β-RuP4
functional: PBE+D3
unit-cell parameter a: 4.693 angstrom
lattice parameter b: 7.125 angstrom
lattice parameter c: 7.498 angstrom
α: 111.18 °
lattice angle β: 90.35 °
lattice angle γ: 100.44 °
measured: a = 4.713 Å (diffraction, on the paper's own axes)

δ-AlO(OH) in Pmn21
functional: r²SCANh
unit-cell parameter a: 2.824 angstrom
lattice parameter b: 4.219 angstrom
lattice parameter c: 4.703 angstrom
measured: a = 2.832, b = 4.224, c = 4.713 Å (diffraction, on the paper's own axes)